## alpha-germanium nitride, -1.2% axial strain in the [11-20] direction
PBEsol results
remark: without LO-TO splitting
highest phonon wavenumber at q = 0 (without LO–TO splitting): 882 1/cm
experiment: unstrained Ge3N4 (Fd-3m): highest zone-centre phonon = 856 cm⁻¹ (powder, Raman spectroscopy)

## S2Sb2Se (R-3m), at 3 gigapascals
optPBE-vdW results
remark: without LO-TO splitting
highest phonon wavenumber at q = 0 (without LO–TO splitting): 278 1/cm

## Fe2O5Sr3 (Immm)
r²SCAN results
remark: without LO-TO splitting
highest phonon wavenumber at q = 0 (without LO–TO splitting): 517 1/cm

## Ca2Ni3 (P-3m1)
HSE06 results
remark: without LO-TO splitting
highest phonon wavenumber at q = 0 (without LO–TO splitting): 286 1/cm

## AgGaMn (P63/mmc), keeping the MnCuGa lattice
PBEsol results
remark: without LO-TO splitting
highest phonon wavenumber at q = 0 (without LO–TO splitting): 314 1/cm

## Sr3CaCl8 (I4/mmm)
HSE06 results
remark: without LO-TO splitting
highest phonon wavenumber at q = 0 (without LO–TO splitting): 212 1/cm

## Ag3InSr2 (Cm)
PET-OMat-S (machine-learned potential) results
remark: without LO-TO splitting
highest phonon wavenumber at q = 0 (without LO–TO splitting): 133 1/cm

## AlAsGa2N2 (P3m1)
r²SCAN results
remark: without LO-TO splitting
highest phonon wavenumber at q = 0 (without LO–TO splitting): 712 1/cm